Simulation summary

PBEsol predicts that K₂Cd₃SnP₄ (Cm) (remark: without LO-TO splitting) has a highest Γ-point phonon frequency of 311 cm-1.
PBEsol gives Mg₂In₅Bi (Pbam) (remark: without LO-TO splitting) a highest Γ-point phonon frequency of 164 cm-1.
EAM (force field) gives Pt4Au5 (I4/mmm) (remark: without LO-TO splitting) a highest Γ-point phonon frequency of 139 cm-1.
rVV10 predicts that TiSnPtS6 (Cm) (remark: without LO-TO splitting) has a highest Γ-point phonon frequency of 376 cm-1.
PBEsol predicts that BaCoAuP (P4/nmm) (remark: without LO-TO splitting) has a highest Γ-point phonon frequency of 367 cm-1.
PET-OMat-S (machine-learned potential) gives Au₄ZnGe (Fddd) (remark: doubtful: it relaxed to a cell whose proportions differ from the given one's by over 8%; without LO-TO splitting) a highest Γ-point phonon frequency of 201 cm-1.
PBEsol predicts that TaW6 (I4/mmm) (remark: without LO-TO splitting) has a highest Γ-point phonon frequency of 211 cm-1.
PET-MAD-S 1.6 (machine-learned potential) gives Sc₃Pd₂In₃ (P6̄2m) (remark: without LO-TO splitting) a highest Γ-point phonon frequency of 226 cm-1.
PBEsol predicts that MgVRu₂ (P4/mmm) (remark: without LO-TO splitting) has a highest Γ-point phonon frequency of 332 cm-1.
PET-OMAD-S (machine-learned potential) gives V₂Mo₂Al₃ (R3̄m) (remark: without LO-TO splitting) a highest Γ-point phonon frequency of 359 cm-1.
PBEsol gives MgPtGa₃ (I4mm) (remark: without LO-TO splitting) a highest Γ-point phonon frequency of 242 cm-1.
PET-OMat-S (machine-learned potential) predicts that MgCoAs (Pnma) (remark: without LO-TO splitting) has a highest Γ-point phonon frequency of 285 cm-1.
PET-OMAD-S (machine-learned potential) predicts that AgInBi (F4̄3m) (remark: without LO-TO splitting) has a highest Γ-point phonon frequency of 109 cm-1.
MACE-MPA-0 (machine-learned potential) gives La₃NiSn (P6₃/mmc) (remark: without LO-TO splitting) a highest Γ-point phonon frequency of 139 cm-1.
rigid-ion Morse (force field) gives SrCa5O6 (C2/m) (remark: without LO-TO splitting) a highest Γ-point phonon frequency of 545 cm-1.
PET-OMat-S (machine-learned potential) predicts that Hf₈Si (I4/mmm) (remark: without LO-TO splitting) has a highest Γ-point phonon frequency of 220 cm-1.
PET-OMat-S (machine-learned potential) gives Y₂SiSe (R3̄m) (remark: without LO-TO splitting) a highest Γ-point phonon frequency of 299 cm-1.
MACE-MPA-0 (machine-learned potential) predicts that CrIr₂Rh (I4̄m2) (remark: without LO-TO splitting) has a highest Γ-point phonon frequency of 198 cm-1.
PET-MAD-S 1.6 (machine-learned potential) predicts that La₈AgCu₂ (C2/m) (remark: without LO-TO splitting) has a highest Γ-point phonon frequency of 139 cm-1.
PBEsol predicts that TaNiGa (P6̄2m) (remark: without LO-TO splitting) has a highest Γ-point phonon frequency of 292 cm-1.
PET-OMat-S (machine-learned potential) gives Mo₂CoNiSi₂ (R3m) (remark: without LO-TO splitting) a highest Γ-point phonon frequency of 325 cm-1.
PBEsol predicts that Sr₂OPo (P4/nmm) (remark: without LO-TO splitting) has a highest Γ-point phonon frequency of 382 cm-1.
PET-MAD-S 1.6 (machine-learned potential) predicts that YScGa (P4/nmm) (remark: without LO-TO splitting) has a highest Γ-point phonon frequency of 235 cm-1.
PET-OMat-S (machine-learned potential) gives Ta₂WN₃ (P6̄m2) (remark: without LO-TO splitting) a highest Γ-point phonon frequency of 589 cm-1.
PET-OMat-S (machine-learned potential) predicts that Rh₄PtAl₅ (P4/mmm) (remark: without LO-TO splitting) has a highest Γ-point phonon frequency of 387 cm-1.
SevenNet-l3i5 (machine-learned potential) gives MgCoGa₂ (P2₁/c) (remark: without LO-TO splitting) a highest Γ-point phonon frequency of 258 cm-1.
MACE-MPA-0 (machine-learned potential) predicts that Ni₂AgCuIn₈ (P422) (remark: without LO-TO splitting) has a highest Γ-point phonon frequency of 171 cm-1.
Stillinger-Weber (force field) predicts that CdHg₄Te₅ (Imm2) (remark: without LO-TO splitting) has a highest Γ-point phonon frequency of 192 cm-1. Measurements on Hg0.8Cd0.2Te (alloy, F-43m) find a highest zone-centre phonon of 151.5 cm⁻¹ (film, 300 K, far-infrared reflectivity).
PBEsol gives VCo4Ga3 (I4/mmm) (remark: without LO-TO splitting) a highest Γ-point phonon frequency of 283 cm-1.
PET-MAD-S 1.6 (machine-learned potential) predicts that Sc₅Pd₄Zn (P4/mmm) (remark: without LO-TO splitting) has a highest Γ-point phonon frequency of 248 cm-1.
PBEsol predicts that MgSc₂In (Pmmm) (remark: without LO-TO splitting) has a highest Γ-point phonon frequency of 252 cm-1.